{"compound": "MgCdZn2Se4", "space_group": "Pm", "method": "PET-MAD-S 1.6 (machine-learned potential)", "cell volume per atom [Å³ per atom]": 25.1}
{"compound": "SnMoS2Se2", "space_group": "Pm", "method": "PBE+D3(BJ)", "cell volume per atom [Å³ per atom]": 21.0}
{"compound": "ordered Zr0.5Ti0.5O2", "space_group": "I4_1/a", "method": "GGA-PBE", "cell volume per atom [Å³ per atom]": 11.0}
{"compound": "Ga3AlN2AsP", "space_group": "Cm", "method": "PET-OMat-S (machine-learned potential)", "cell volume per atom [Å³ per atom]": 16.3}
{"compound": "BaCa5", "space_group": "C2/m", "method": "GGA-PBE", "cell volume per atom [Å³ per atom]": 45.3}
{"compound": "Cd3SeS2", "space_group": "Imm2", "method": "Stillinger-Weber (force field)", "cell volume per atom [Å³ per atom]": 25.8}
{"compound": "Li3LaCS", "space_group": "P3m1", "method": "GGA-PBE", "cell volume per atom [Å³ per atom]": 14.9}
{"compound": "ordered AlSb0.5As0.5", "space_group": "R3m", "method": "MACE-MPA-0 (machine-learned potential)", "cell volume per atom [Å³ per atom]": 26.4}
{"compound": "ordered CdTe0.25Se0.75", "space_group": "P-43m", "method": "r²SCAN", "cell volume per atom [Å³ per atom]": 30.4}
{"compound": "Na2TeO3", "space_group": "Pma2", "method": "GGA-PBE", "cell volume per atom [Å³ per atom]": 16.6, "experiment": "Na2TeO3 (P21/c): volume 14.67 Å³/atom (diffraction)"}
{"compound": "Ta3NbCr8", "space_group": "P3m1", "method": "r²SCAN", "cell volume per atom [Å³ per atom]": 13.7}
{"compound": "SnGeSc4Te8", "space_group": "C222", "method": "GGA-PBE", "cell volume per atom [Å³ per atom]": 30.2}
{"compound": "BaPb2Zn3O6", "space_group": "C2", "method": "GGA-PBEsol", "cell volume per atom [Å³ per atom]": 15.9}
{"compound": "SnSSe", "space_group": "P2_1/m", "method": "PBE+D3(BJ)", "cell volume per atom [Å³ per atom]": 24.1}
{"compound": "Pd2AsPBr2", "space_group": "P2_1", "method": "GGA-PBE", "cell volume per atom [Å³ per atom]": 22.9}
{"compound": "TaAsO5", "space_group": "Pnma", "method": "SevenNet-0+D3(BJ) (machine-learned potential)", "cell volume per atom [Å³ per atom]": 16.1}